First-principles data

According to r2SCAN meta-GGA, YNiGe2 (R-3m) has a (ρλ)_ab of 18.15 10⁻¹⁶ Ω m² and a product of resistivity and electron mean free path along the c direction of 16.63 10⁻¹⁶ Ω m².
According to PET-OMAD-S (machine-learned potential), Sn2TlRbCl6 (R3, No. 146) has a softest optical mode frequency at q = 0 (negative if unstable) of 37.83 cm^-1.
According to AK13, Sn2CdMgO6 (Pm, No. 6) has an average ε_∞ of 3.258 and a n_∞ (orientational average) of 1.805.
According to PET-MAD-S 1.6 (machine-learned potential), cinnabar cadmium telluride (P3_121, No. 152) (-1.2% biaxial strain parallel to (10-10)) has a mean atomic volume of 31 Å³ per atom. When unstrained CdTe (F-43m) is measured, the volume is 34.01 Å³/atom (diffraction).